DFT results

Compound  Space group  Case  Functional  Remark  Result  measured
Al<sub>2</sub>B<sub>2</sub>N<sub>2</sub>AsP  P3m1, trigonal  1/1 superlattice  GW (G₀W₀@PBE)  -  computed bandgap 1.36 eV  -
TaNbN<sub>2</sub>  P-6m2, hexagonal  -  LDA  -  DOS within ~0.4 eV of E<sub>F</sub> 0.100 states/eV per atom  -
NbSe<sub>2</sub>  -  two-dimensional (2D) nanosheet, bilayer, 180° twist, Se above a hollow site  r²SCAN  -  DOS within ~0.2 eV of E<sub>F</sub> 0.841 states/eV per atom  -
Ba<sub>2</sub>ZrPbO<sub>6</sub>  P4/mmm, tetragonal  2/2 superlattice  GGA-PBE  -  crystallographic density D<sub>x</sub> 7.057 g/cc; average nearest-neighbour interatomic distance 2.305 Å; unit-cell parameter a 4.287 Å; c 17.14 Å; mean Zr–neighbor distance (6 nearest neighbors) 2.125 Å; mean Pb–neighbor distance (6 nearest neighbors) 2.161 Å  -
MnS<sub>2</sub>  -  two-dimensional (2D) nanosheet  GGA-PBEsol  not the ground state  computed bandgap 0.00 eV  -
NiPdSi2  P21/m  -  r2SCAN+rVV10  -  DOS within ~0.4 eV of E<sub>F</sub> 0.300 states/eV per atom  -
MgZnCd2Te4  Pmm2  2 + 2 superlattice  GGA-PBEsol  -  crystallographic density D<sub>x</sub> 5.294 g/cc; average nearest-neighbour interatomic distance 2.725 Å; unit-cell parameter a 4.498 Å; lattice constant b 18.08 Å; c 6.364 Å; mean Zn–neighbor distance (4 nearest neighbors) 2.655 Å  -
PdPtNi<sub>2</sub>Ge<sub>4</sub>  Pm, monoclinic  1/1 superlattice  GGA-PBEsol  doubtful: it includes the strain energy of another functional's geometry  formation energy -0.42 eV per atom  -
SnSe<sub>2</sub>  -  two-dimensional (2D) nanosheet, bilayer, parallel stacking, Se above subsurface Se  rev-vdW-DF2  -  E<sub>vac</sub> − E<sub>CBM</sub> 5.54 eV  -
Cd<sub>2</sub>PCl  -  two-dimensional (2D) nanosheet, two monolayers stacked with a 180° twist, cadmium above chlorine  LDA  -  workfunction 4.89 eV  -
Rb<sub>2</sub>Au<sub>6</sub>P<sub>2</sub>IBr  P3m1, trigonal  1/1 superlattice  SevenNet-l3i5 (machine-learned potential)  -  isotropic shear modulus μ (Hill approximation) 5.43 GPa; VRH Young's modulus 14.11 GPa; elastic constant C<sub>11</sub> 22.73 GPa; elastic constant C<sub>12</sub> 10.01 GPa; elastic constant C<sub>13</sub> 7.09 GPa; elastic constant C<sub>33</sub> 14.63 GPa  -
InSe  -  sheet, two layers, turned 180°, Se over In  PBE+D3  -  E<sub>vac</sub> − E<sub>VBM</sub> 5.66 eV  -
Hf<sub>2</sub>Mo<sub>2</sub>CN<sub>3</sub>  P3m1, trigonal  -  LDA  doubtful  DOS within ~0.4 eV of E<sub>F</sub> 0.608 states/eV per atom  -
Ba<sub>2</sub>TeSe  P4/mmm, tetragonal  1/1 superlattice  GGA-PBEsol  -  hole conductivity effective mass (directional harmonic mean) 0.367 m_e  -
Ta<sub>2</sub>NbN<sub>3</sub>  P-6, hexagonal  -  SevenNet-0 (machine-learned potential)  -  isotropic shear modulus μ (Hill approximation) 77.58 GPa; VRH Young's modulus 213.8 GPa; elastic constant C<sub>11</sub> 341.4 GPa; elastic constant C<sub>12</sub> 251.3 GPa; elastic constant C<sub>13</sub> 237.1 GPa; elastic constant C<sub>33</sub> 543.1 GPa  -
NiB  Pnma  -  GGA-PBE  -  computed bandgap 0.00 eV  NiB (Cmcm): band gap = 0 eV (metallic, no gap)
SnBiSbTe<sub>4</sub>  -  two-dimensional (2D) nanosheet, bilayer, parallel stacking, Te above subsurface Te  WC  doubtful  E<sub>vac</sub> − E<sub>VBM</sub> 4.89 eV  -
Ag<sub>3</sub>Au<sub>3</sub>InSn  P-6m2, hexagonal  1/1 superlattice  r2SCAN+D3(BJ)  doubtful: it includes the strain energy of another functional's geometry  formation energy -0.07 eV per atom  -
rock salt CrN  Fm-3m, cubic  -  r²SCAN  not the ground state; doubtful  formation energy -0.75 eV per atom  formation enthalpy = -117 kJ/mol, or -0.606 eV/atom (298 K)
PtSSe  -  two-dimensional (2D) nanosheet  GGA-PBE  doubtful  E<sub>vac</sub> − E<sub>VBM</sub> 6.34 eV  -
LaCoNiGe<sub>2</sub>  P4/nmm, tetragonal  1/1 superlattice  r²SCAN  doubtful: it includes the strain energy of another functional's geometry  formation energy -0.62 eV per atom  -
fcc Ti  -  -  LAK  -  computed bandgap 0.00 eV  Ti (P63/mmc): band gap = 0 eV (a metal, no gap)
Ti<sub>4</sub>GaSn  P-6m2, hexagonal  1/1 superlattice  MACE-MPA-0 (machine-learned potential)  -  K<sub>0</sub> 135 GPa  -
Bi<sub>2</sub>Te<sub>3</sub>  -  two-dimensional (2D) nanosheet, parallel-stacked bilayer, Te on top of Te  LDA  -  adhesion energy between the two layers 0.110 J/m²  -